Calculated properties

According to r²SCAN, ScFeSi [Pnma] has a particle elongation (Gibbs–Wulff construction) of 1.02, a Wulff shape flatness of 1, a dominant facet family's share of the equilibrium crystal shape (ECS) area of 36 %, a ⟨γ⟩_Wulff of 1.80 J m⁻², a formation energy at a particle size of 5 nm of -0.390 eV/atom and a sphericity of the Wulff shape of 0.95.
At the r²SCAN level, Fe8Al2Si [R-3m] shows a V/N of 11.8 A^3/atom.
At the r2SCAN+rVV10 level, Ag6MgF12 [R-3] shows a V/N of 13.8 A^3/atom.
At the r²SCAN level, Li2Sn2Se3 [C2/m] shows a V/N of 24.8 A^3/atom.
At the r²SCAN level, La3BiCu2O8 [Amm2] shows a V/N of 14.3 A^3/atom.
According to HSE06+D3, Zn4TeSe2S [I-4] has a formation energy from the elements of -0.76 eV/atom.
According to r²SCAN, the (110) surface of AgSn8W7O32 [P1] (remark: perhaps lowered by a distortion) has a γ_surf of 0.42 J m⁻².
At the r²SCAN level, TlY17Ir6O36(001) [P1] (remark: may be polar) shows a γ_surf of 1.23 J m⁻².
At the r²SCAN level, Hf5Al3C [P63/mcm] (species: O2) shows an energy released on O2 uptake of 11.18 eV per molecule and a first-step O2 uptake by mass of 0.7 %.
According to r²SCAN, antipolar orthorhombic zirconium oxide has a formation energy from the elements of -3.73 eV/atom. When ZrO2 (P21/c) is measured, the formation enthalpy is -1101 kJ/mol (at 298.15 K).
At the an optimally tuned hybrid (PBE-based, with a spin-orbit correction) level, Ag9Ge2O8(NO3) [P1] shows a computed E_g^dir − E_g (optimally tuned hybrid) of 0.12 eV.
According to derived from HSE06, and from the study of doping limits (r2SCAN+rVV10, against HSE06's band edges), Cd4GeSe6 [Cc] has a separation of the n-type and p-type Fermi-level pinning energies of 1.49 eV.
At the the study of doping limits (r2SCAN+rVV10, against HSE06's band edges) level, AgCdGaTe3 [I-42d] shows a Fermi-level limit for hole doping, measured upward from the top of the valence band of 0.20 eV and an n-type dopability limit below the conduction-band minimum (CBM) of 0.348 eV.
According to r²SCAN, MgCu5(210) [F-43m] has a γ_surf of 1.51 J m⁻².
According to r2SCAN+rVV10, PdGeS3 [C2/m] has a computed VBM–CBM gap of 1.32 eV.
According to rev-vdW-DF2, HfTaSe4 [C2/m] has a magnetization M of 0.00 μ_B/atom.
According to r²SCAN, ThCr2Si2-type LaIr2Si2 has a V/N of 17.6 A^3/atom. Experimentally, it has a volume of 17.18 Å³/atom (diffraction).
According to r2SCAN+rVV10, LaMnSbO [P4/nmm] has a bulk modulus of 68 GPa.
At the r2SCAN+rVV10 level, CoAl31Bi16Sb16 [C2] shows a max. atomic moment of 2.12 μ_B, a net magnetization of 0.01 T, a magnitude of the spin polarization at the Fermi level of 75 % and an energy of the lowest non-ferromagnetic order relative to the ferromagnetic state of 9 meV per magnetic atom.
According to r²SCAN, TiNbGa [P63/mmc] has a bulk modulus of 154 GPa.
According to r2SCAN+U, a neutral molybdenum monovacancy (V_{Mo}) in BaMo(PO4)2 [P-1] (Mo-rich conditions) has a formation energy E_f of 9.19 eV.
At the the study of a defect (r2SCAN+rVV10, against HSE06's band edges) level, interstitial H in Cd2Sn2SbAs3 [C2] shows a defect formation energy E_f (E_F at midgap, most favorable chemical potentials) of 1.13 eV.
At the r2SCAN+rVV10 level, MgZn4S5 [I-4] shows a shear modulus of 31 GPa and a Young's modulus of elasticity of 82 GPa.
At the r²SCAN level, Nb5Se2S2(20-1) [C2/m] shows a γ_surf of 0.79 J m⁻².